Calculations on LiAlSi (F-43m) with r2SCAN (remark: without LO-TO splitting) yield a highest Γ-point phonon frequency of 373 cm⁻¹.

With SevenNet-0 (machine-learned potential), we obtain for rock-salt NbC (uniaxial strain ∥ [001]: +1.5%) an energy difference ΔE with respect to the unstrained lattice of 3.845 meV atom⁻¹ and a σ (uniaxial, tension positive) of 7.104 GPa.

Calculations on Sn<sub>3</sub>Au (Pm-3m) with r2SCAN yield a volume of 24.3 Å^3/atom.

With LDA, we obtain for InTi<sub>3</sub>N<sub>4</sub> (Pm-3m) an E<sub>f</sub> of -1.35 eV/atom.

Calculations on wurtzite BP with LDA yield a VRH shear modulus G of 168.3 GPa, an aggregate Young's modulus Y (VRH) of 382.5 GPa, an elastic tensor component C<sub>11</sub> of 425.1 GPa, an elastic tensor component C<sub>12</sub> of 65.71 GPa and an elastic tensor component C<sub>13</sub> of 29.15 GPa. In the lab, BP (F-43m) shows a shear modulus of 136 GPa and a Young's modulus of 362 GPa (polycrystal, nanoindentation).

With PET-OMat-S (machine-learned potential), we obtain for MAX-phase GaTi<sub>2</sub>C a volume of 13.8 Å^3/atom.

Calculations on YLaO<sub>3</sub> (P3m1) with SCAN yield an E<sub>f</sub> of -3.84 eV/atom.

Calculations on wurtzite GaN (P63mc) (at 8 GPa) with WC yield a calculated smallest direct gap of 2.131 eV. In the lab, GaN (wurtzite, P63mc) at ambient pressure shows a band gap of 3.51 eV (2 K).

Calculations on SnSi (F-43m) with PBEsol yield a VRH shear modulus G of 38.26 GPa, an aggregate Young's modulus Y (VRH) of 95.05 GPa, a highest Γ-point phonon frequency of the simulation cell of 343.2 cm⁻¹, an enthalpy of mixing ΔH<sub>mix</sub> with respect to pure Fd-3m tin and Fd-3m silicon of 139.8 meV atom⁻¹, a Poisson's ratio (Voigt–Reuss–Hill average) of 0.242 and a polycrystalline longitudinal elastic wave velocity v<sub>l</sub> of 4.988 km/s.

Calculations on ordered Hf<sub>0.25</sub>Zr<sub>0.5</sub>Ti<sub>0.25</sub>N (I-4m2) with SevenNet-l3i5 (machine-learned potential) yield a volume of 11.5 Å^3/atom.

With optB88-vdW, we obtain for Ta2VWC2 (P3m1) a calculated electronic band gap of 0.00 eV.

Calculations on RbO<sub>2</sub> (I4/mmm) with PBEsol (remark: doubtful) yield a room-temperature resistivity of 72.7 μΩ cm.

Calculations on B1 SrS (uniaxial strain ∥ [001]: -1%) with LAK yield a directionally averaged hole effective mass (harmonic mean) of 0.602 m_0, an energy difference ΔE with respect to the unstrained lattice of 1.215 meV atom⁻¹ and a σ (uniaxial, tension positive) of -1.239 GPa.

Calculations on T2-Al<sub>2</sub>MgC<sub>2</sub> (uniaxial strain ∥ [11-20]: +1%) with PBEsol on HSE06 bands + SOC yield a mean mobility of electrons over crystal directions at 300 K of 221.3 cm²/(V s), a μ<sub>n</sub> (∥ stress, 300 K) of 287.9 cm²/(V s), an average μ<sub>e</sub> perpendicular to the stress direction at T = 300 K of 188.1 cm²/(V s), a directionally averaged hole mobility at 300 K of 57.23 cm²/(V s), a μ<sub>h</sub> along the stress axis at 300 K of 17.81 cm²/(V s) and a mean hole mobility transverse to the applied stress at 300 K of 76.93 cm²/(V s).

Calculations on B<sub>4</sub>PN<sub>3</sub> (Cm) with GFN1-xTB (tight binding) yield a directionally averaged hole effective mass (harmonic mean) of 0.545 m_0, a VRH shear modulus G of 234.1 GPa, an aggregate Young's modulus Y (VRH) of 552.4 GPa, a highest Γ-point phonon frequency of the simulation cell of 1052 cm⁻¹, an energy of mixing ΔE<sub>mix</sub> (reference states: BN and BP, both in space group P63mc) of 444.6 meV atom⁻¹ and a Poisson's ratio (Voigt–Reuss–Hill average) of 0.180.

With PBEsol, we obtain for ordered Zr<sub>0.5</sub>Ti<sub>0.5</sub>N (P4/nmm) (superlattice with 2/2 periodicity) a room-temperature resistivity of 25.7 μΩ cm.

With PBEsol, we obtain for CdCu2S2 (I4/mmm) an E<sub>f</sub> of -0.14 eV/atom.

With HSE06@PBE, we obtain for MgGeS<sub>3</sub> (R-3) a calculated smallest direct gap of 1.916 eV.

With PBEsol, we obtain for Zn<sub>3</sub>V (Pm-3m) (at 2 GPa) a DOS near E<sub>F</sub> (about ±0.2 eV) of 0.470 states/eV per atom, a ⟨v<sub>F</sub>⟩ of 3.760 10⁵ m/s, a VRH shear modulus G of 78.63 GPa, an aggregate Young's modulus Y (VRH) of 199.6 GPa, an elastic tensor component C<sub>11</sub> of 213.6 GPa and an elastic tensor component C<sub>12</sub> of 109.7 GPa.

Calculations on ScLiS<sub>2</sub> (R-3m) (uniaxial strain ∥ [1-100]: +1.5%) with PBE0 yield a calculated electronic band gap of 3.16 eV.

Calculations on zinc-blende ZnSe (F-43m) (+2% biaxial strain in the (111) plane, other dimensions held) with Stillinger-Weber (force field) yield an energy difference ΔE with respect to the unstrained lattice of 8.500 meV atom⁻¹ and a half-trace of the in-plane stress tensor (compression negative) of 2.990 GPa.

With rVV10, we obtain for B2 ScCu (Pm-3m) a DOS near E<sub>F</sub> (about ±0.2 eV) of 0.716 states/eV per atom, a ⟨v<sub>F</sub>⟩ of 4.663 10⁵ m/s, a direction-averaged ω<sub>p</sub> of 5.016 eV and a ρ<sub>0λ</sub> averaged over transport directions of 9.923 10⁻¹⁶ Ω m².

Calculations on Re<sub>3</sub>Ta<sub>2</sub> (R-3m) with r2SCAN yield an E<sub>f</sub> of -0.25 eV/atom.

Calculations on sphalerite (ZnS) with PET-OMAD-S (machine-learned potential) yield a K<sub>0</sub> of 76 GPa. Experimentally, it has a bulk modulus of 77.1 GPa (sphalerite, 298 K, adiabatic).

Calculations on BeHgS<sub>2</sub> (R3m) with PBEsol yield a K<sub>0</sub> of 70 GPa.

With PET-OMat-S (machine-learned potential), we obtain for CaF2-type CoSi<sub>2</sub> (at 4 GPa) a volume of 12.6 Å^3/atom. In the lab, CoSi2 (Fm-3m) at ambient pressure shows a volume of 12.87 Å³/atom (diffraction).

Calculations on Be (P6<sub>3</sub>/mmc) with PBE yield a K<sub>0</sub> of 125 GPa. In experiments on it, the bulk modulus is 110 GPa (hcp, 298 K, annealed).

With GW (G0W0 from PBE), we obtain for cubic BAs (F-43m) (+1.2% uniaxial strain along [111]) a calculated electronic band gap of 1.74 eV. In experiments on unstrained BAs (F-43m), the band gap is 1.8 eV (approximate value).

Calculations on AlBaSiH (P3m1) with PET-OMAD-S (machine-learned potential) yield an elastic tensor component C<sub>44</sub> of 41.26 GPa, a highest Γ-point phonon frequency of the simulation cell of 1211 cm⁻¹, a Poisson's ratio (Voigt–Reuss–Hill average) of 0.200, a polycrystalline longitudinal elastic wave velocity v<sub>l</sub> of 4.998 km/s, a transverse elastic wave velocity in the polycrystal of 3.059 km/s and a θ<sub>D</sub> from the mean sound velocity of 368.3 K.

Calculations on β-Li<sub>3</sub>Sb with rSCAN yield a volume of 17.7 Å^3/atom. Experiment gives it a volume of 17.64 Å³/atom (diffraction).

With RPBE, we obtain for niningerite (MgS) (biaxially strained by -1% in the (001) plane) a volume of 18.1 Å^3/atom. Experiment gives unstrained MgS (Fm-3m) a volume of 17.61 Å³/atom (diffraction).

Calculations on MgHgS2 (P-4m2) (-2% uniaxial strain along [001]) with RPBE+SOC yield a directionally averaged hole effective mass (harmonic mean) of 0.408 m_0.